1. HgZnSe2 [R3m], +2% biaxial strain in the (0001) plane, other dimensions held: DFT-PBEsol lowest zone-centre optic mode frequency (negative when imaginary) 34.16 cm^-1
2. ordered Ba$_{0.5}$Sr$_{0.5}$ZrO$_{3}$ [P4/mmm]: DFT-PBEsol calculated band gap 3.22 eV
3. YScN$_{2}$ [P-3m1]: PET-OMat-S (machine-learned potential) (remark: without LO-TO splitting) highest optical phonon frequency at Γ 590 cm^-1
4. hcp elemental ruthenium, (0001) in-plane biaxial strain of +0.5%: optB88-vdW calculated band gap 0.00 eV [expt.: unstrained Ru (P63/mmc): band gap = 0 eV (a metal, no gap)]
5. Al$_{2}$NP [P3m1], (0001) in-plane biaxial strain of -1.5%: optB88-vdW atomic volume 14.9 A^3/atom
6. CuI [P4/nmm], -2% uniaxial strain along [110]: PET-OMAD-S+D3(BJ) (machine-learned potential) total energy per atom referenced to zero strain 0.574 meV/atom, uniaxial stress (+ tensile, − compressive) -0.401 GPa
7. Be$_{3}$ZnO$_{4}$ [I-42m], (001) in-plane biaxial strain of +1%: DFT-PBE calculated band gap 4.45 eV
8. Mg4TeSe3 [P-43m]: PBEsol+D3 c$_{44}$ 20.25 GPa, VRH Poisson's ratio 0.367, v$_{L}$ (polycrystal) 4.427 km s⁻¹, aggregate shear-wave velocity V$_{S}$ 2.027 km s⁻¹, elastic-constant Debye temperature T$_{D}$ 225.1 K
9. PdFe [P4/mmm], on the lattice of NiFe: DFT-r2SCAN density of states N(E) averaged over approximately E$_{F}$ ± 0.2 eV 0.410 states/eV per atom, average Fermi velocity 6.919 10⁵ m/s, spin polarization near the Fermi level -43.53 %, max. atomic spin moment m$_{s}$ 2.842 μB [expt.: unstrained Fe0.5Pd0.5 (alloy, disordered fcc, Fm-3m): ordered moment = 3 μB (for Fe, approximate, neutron diffraction)]
10. hafnium metal [Fm-3m]: DFT-PBEsol mass density 13.79 g cm⁻³, mean nearest-neighbor separation 3.121 angstrom, a-axis lattice constant 4.413 angstrom, mean distance between the hafnium site and the 12 closest atoms 3.121 angstrom [expt.: Hf (hexagonal, P63/mmc): density = 13.31 g/cm³ (298 K)]
11. Be$_{2}$Zn$_{3}$S$_{4}$Se [R3m], +1.6% [11-20] uniaxial strain: DFT-r2SCAN calculated lowest direct band-gap energy E$_{dir}$ 3.371 eV
12. CeRu₂Si₂ [I4/mmm, #139], under biaxial strain of -0.5% in the (001) plane: DFT-PBEsol (remark: without LO-TO splitting) highest optical phonon frequency at Γ 400 cm^-1
13. Au$_{2}$Ag [P6$_{3}$/mmc]: DFT-PBEsol formation enthalpy 0.03 eV per atom
14. CrSi2 [P6422], at 1.5 GPa: DFT-PBE (remark: without LO-TO splitting) highest optical phonon frequency at Γ 472 cm^-1 [expt.: CrSi2 (P6422) at ambient pressure: highest zone-centre phonon = 456 cm⁻¹ (single crystal, 295 K, circularly polarised Raman)]
15. ordered WS$_{1.5}$Se$_{0.5}$, 2D slab, +1% uniaxial strain along the shortest lattice vector: Stillinger-Weber (force field) total energy per atom referenced to zero strain 1.103 meV/atom, σ$_{2D}$ (uniaxial, tensile positive) 1.203 N/m
16. K$_{2}$MnPI [Ima2], AFM stacking of FM (110) layers: DFT-PBE max. atomic spin moment m$_{s}$ 3.715 μB, ΔE vs. FM start -177.7 meV per Mn atom